We ran HSE06 hybrid DFT on Mg₂BN₂Cl (space group C2/c) and found that its calculated band gap is 4.8 eV.
We ran SevenNet-0 (machine-learned potential) on ordered Zr₀.₅Ti₁.₅Ta (space group P4/mmm) (remark: doubtful: it relaxed to a cell whose proportions differ from the given one's by over 8%; without LO-TO splitting) and found that its highest zone-center phonon is 151 cm-1.
We ran r2SCAN meta-GGA on the calcium ruthenium phosphide CaRu₂P₂ (space group I4/mmm) and found that its calculated band gap is 0.0 eV.
We ran HSE12s on BaSrBi₂O₂Se₃ (space group Cm) and found that its calculated band gap is 1.8 eV.
We ran BEEF-vdW on MoTiSiGe₃ (space group C2) (-2.25% biaxial strain in the (010) plane) and found that its volume is 15 Å³/atom.
We ran HSE06 hybrid DFT on RbKPdBr₂Cl₂ (space group P2/m) and found that its volume is 34 Å³/atom.
When GaAl3P3As (space group Pm) is calculated with LDA (VWN), the calculated band gap is 1.2 eV.
We ran rSCAN on YHBr2 (space group P63/mmc) (+2.4% biaxial strain in the (0001) plane) and found that its calculated smallest direct gap is 3.910 eV.
When Ba₂HFI₂ (space group P4̄m2) (+1.6% uniaxial strain along [110]) is calculated with DFT (PBEsol), the volume is 28 Å³/atom.
We ran HSE06 hybrid DFT on ordered Sn₀.₅Ge₀.₂₅Si₀.₂₅ (space group Cm) (remark: doubtful: it includes the strain energy of another functional's geometry) and found that its formation energy is 0.3 eV/atom.
We ran rVV10 on SrGe₂Br₆ (space group C2/m) and found that its electron effective mass is 0.59 m_e.
We ran r2SCAN meta-GGA on SrMg2PAs (space group I4mm) and found that its volume is 23 Å³/atom.
When intermetallic WPt₂ (space group Immm) (-2.25% uniaxial strain along [100]) is calculated with r2SCAN meta-GGA, the density of states within about 0.2 eV of the Fermi level is 0.524 states/eV per atom, the mean Fermi velocity is 6.014 10⁵ m/s and the uniaxial stress, positive in tension is -10.48 GPa.
When ordered In₀.₅Al₀.₅P₀.₂₅As₀.₇₅ (space group P4̄m2) is calculated with HSE06 hybrid DFT, the formation energy is -0.5 eV/atom.
We ran r2SCAN meta-GGA on the scandium tantalum oxide ScTaO₄ (space group I4₁md) and found that its hole mass (harmonic mean over directions) is 2.139 m_e.
We ran DFT (PBEsol) on the barium strontium aluminum arsenide Ba₂SrAl₂As₄ (space group C2/m) and found that its shear modulus (Hill average) is 24.27 GPa, its Young's modulus (Hill average) is 60.97 GPa, its Poisson's ratio (Hill average) is 0.256, its longitudinal speed of sound in a polycrystal is 3.912 km/s, its transverse speed of sound in a polycrystal is 2.240 km/s and its elastic Debye temperature is 246.1 K.
When intermetallic TiPd₂In (space group Fm3̄m) is calculated with LAK, the density of states within about 0.2 eV of the Fermi level is 0.826 states/eV per atom and the mean Fermi velocity is 3.300 10⁵ m/s.
When intermetallic TaNbTi (space group Imma) is calculated with DFT (PBEsol), the elastic Debye temperature is 260.1 K. In the lab, TaNbTi (alloy, Im-3m) shows a Debye temperature of 222 K (calorimetric, T³ term of normal-state heat capacity).
We ran HSE06 hybrid DFT on ordered BeHgS₀.₅Te₁.₅ (space group Pmm2) and found that its formation energy is -0.4 eV/atom.
When ZrAuInSn (space group Pmmm) is calculated with DFT (PBEsol) (remark: without LO-TO splitting), the highest zone-center phonon is 201 cm-1.
We ran EAM (force field) on intermetallic PdAg₅ (space group P2/m) and found that its volume is 17 Å³/atom.
We ran HISS+SOC on ordered BaAl₂Si₁.₅Ge₀.₅ (space group P4̄m2) and found that its volume is 22 Å³/atom.
We ran r2SCAN+rVV10 on VSnS₂Se₂ (space group P3̄m1) and found that its magnetic moment is 0.2 μB/atom.
We ran PBEsol+SOC on MnGeN₂ (space group P6₃/mmc) and found that its magnetic moment is 0.6 μB/atom.
We ran DFT (PBEsol) on the rubidium tantalum fluoride RbTaF₃ (space group Pm3̄m) and found that its elastic constant C11 is 141.1 GPa, its elastic constant C12 is 57.15 GPa and its elastic constant C44 is -11.15 GPa.
We ran HSE06 hybrid DFT on Ta₂NbAsP₂ (space group Cc) and found that its calculated band gap is 0.0 eV.
We ran PET-OMat-S (machine-learned potential) on ordered Ga₀.₈Al₀.₂Sb₀.₄As₀.₆ (space group R3m) (remark: without LO-TO splitting) and found that its highest zone-center phonon is 350 cm-1.
When SrIn2O4 (space group Pnma) (+2.4% uniaxial strain along [001]) is calculated with PET-MAD-S 1.6+D3(BJ) (machine-learned potential), the volume is 13 Å³/atom. When unstrained SrIn2O4 (Pnma) is measured, the volume is 13.10 Å³/atom (diffraction).
We ran HSE06+BSE on SrSiN₂ (space group I4̄2d) and found that its binding energy of the lowest direct exciton is 0.400 eV, its energy of the lowest bright exciton is 4.421 eV and its refractive index at 589 nm with excitons is 2.357.
When the indium tin sulfide InSnS₃ (space group P3̄1m) (on the lattice of InGeS3) is calculated with r2SCAN+D3(BJ) (remark: without LO-TO splitting), the highest zone-center phonon is 378 cm-1.
We ran vdW-DF on the sodium lithium rhodium chloride Na₂LiRhCl₆ (space group R3) (-0.8% uniaxial strain along [0001]) and found that its calculated band gap is 1.7 eV.
When the magnesium cadmium zinc telluride Mg₂CdZn₃Te₆ (space group P3m1) is calculated with DFT (PBEsol), the bulk modulus is 43 GPa.